First-principles data

Compound  Symmetry  System  expt.  Theory  Volume per atom [A^3/atom]
SrCd5Se6  C2/m  -  -  PET-OMat-S (machine-learned potential)  25.1
Hf5C4O  R-3m  -1% uniaxial strain along [11-20]  -  r2SCAN meta-GGA  12.3
SnZnSSe  P3m1  -  -  r2SCAN+rVV10  25.6
YPd2  Fd-3m  -  -  TPSS  18.6
Mg3CuN  Pm-3m  -  -  DFT-LDA  14.2
Co2MnGa  P4/mmm  started as P4/mmm (form 2)  -  r2SCAN meta-GGA  11.5
MnRu5Co6  Cmmm  -  -  PET-OMat-S (machine-learned potential)  12.0
PbZnTe2  I-42d  -  -  HSE06 hybrid DFT  37.2
CsLaPb2O6  P4/mmm  -  -  DFT (PBEsol)  15.5
ordered CuBS1.5Se0.5  Pc  -  -  r2SCAN meta-GGA  14.7
LuGeSi  Cmcm  -  -  WC  18.8
V3Si5Ge  C2  -  -  DFT (PBEsol)  12.7
LaClAt2  R3m  +2% biaxial strain in the (0001) plane  -  HSE06+D3  40.8
Ga4B3P7  Imm2  -  -  PET-MAD-S 1.6 (machine-learned potential)  16.1
Hg2Cd4S3Se3  P3m1  at 2 GPa  -  MACE-MPA-0 (machine-learned potential)  27.4
Ti6Ga2N  Fm-3m  -  -  HSE06 hybrid DFT  14.7
ordered Cd0.75Hg0.25Se  Pmm2  -  -  Stillinger-Weber (force field)  27.8
Na3NbSe2Te2  Fmm2  -  -  PBEsol+D3(BJ)  25.8
NbSi2C3  P3m1  at 3 GPa  -  r2SCAN meta-GGA  11.4
C12H16Cl4N2O6Pt  P-1  at 2 GPa  C12H16Cl4N2O6Pt (P-1) at ambient pressure: volume = 11.36 Å³/atom (173 K, diffraction)  r2SCAN+D3(BJ)  9.9
Sn2As2Se5  P-3m1  -  -  HSE06+D3  24.4
Ti3Mo4  I4/mmm  +0.8% biaxial strain in the (001) plane  -  r2SCAN meta-GGA  16.1
ordered Zr0.875Ti0.125Si  Cm  -  -  PET-OMAD-S (machine-learned potential)  17.0
MgSc2Ir  P4/mmm  -  -  PET-OMat-S (machine-learned potential)  20.4